Simulation summary

1. In₂GaAlAs₂P₂ (space group Pmm2), 3:3 superlattice: DFT-LDA density 4.762 g/cm³, mean distance to the nearest neighbour 2.440 Å, lattice constant a 4.042 Å, lattice constant b 8.101 Å, lattice constant c 17.19 Å, mean distance from As to its 4 nearest neighbours 2.511 Å
2. CsRbSn₂Br₆ (space group P4/mmm), 2:2 superlattice: GGA-PBE mean electron mass 0.14 m_e
3. Pb2CSi (space group P-4m2): PET-OMAD-S (machine-learned potential) bulk modulus 62 GPa
4. HgPbMg₂Se₄ (space group P3m1), 1:1 superlattice: MS2 volume 29.8 Å³/atom
5. Ti2Cr2CN3 (space group Cmmm), 1 + 1 superlattice: DFT-LDA net moment 0.30 μB/atom
6. FeB (space group Pnma): GGA-PBE net moment 0.56 μB/atom; vs lab value: saturation moment per atom 0.549 μB (powder, magnetometry)
7. Mg₂LiAu (space group Fm3̄m), 1:1 superlattice: SevenNet-l3i5 (machine-learned potential) volume 17.9 Å³/atom
8. GeNbCSn (space group P3m1): GGA-PBEsol energy of formation 0.63 eV/atom
9. Ga2AlInN2As2 (space group P3m1), 1 + 1 superlattice: rSCAN density of states within about 0.4 eV of the Fermi level 0.181 states/eV per atom
10. TiNbCrN₃ (space group P3̄m1): HSE calculated band gap 0.00 eV
11. InAlAsBi (space group Pmm2): GGA-PBEsol lattice constant a 4.337 Å, lattice constant b 4.404 Å, lattice constant c 6.220 Å, density 5.950 g/cm³, mean distance to the nearest neighbour 2.609 Å, mean distance from Al to its 4 nearest neighbours 2.621 Å
12. Sc2NbVSi4 (space group Pm), 1 + 1 superlattice: optB88-vdW energy of formation -0.61 eV/atom
13. Pb2HfZrO6 (space group P4mm), 1 + 1 superlattice: DFT-LDA hole mass (harmonic mean over directions) 0.571 m_e
14. W₆ReMo (space group P4̄m2), 1:1 superlattice: GGA-PBE density of states within about 0.4 eV of the Fermi level 0.583 states/eV per atom
15. CaF2-type CoSi₂: GGA-PBE density 4.965 g/cm³, mean distance to the nearest neighbour 2.321 Å, lattice constant a 5.360 Å, mean distance from Co to its 8 nearest neighbours 2.321 Å; vs lab value: density 4.9 g/cm³ (cubic, 298 K), a = 5.367 Å (CaF2 type (C1), X-ray diffraction)
16. Bi2Te3, sheet, two layers, parallel, Te over Bi: rev-vdW-DF2 ionization energy 5.23 eV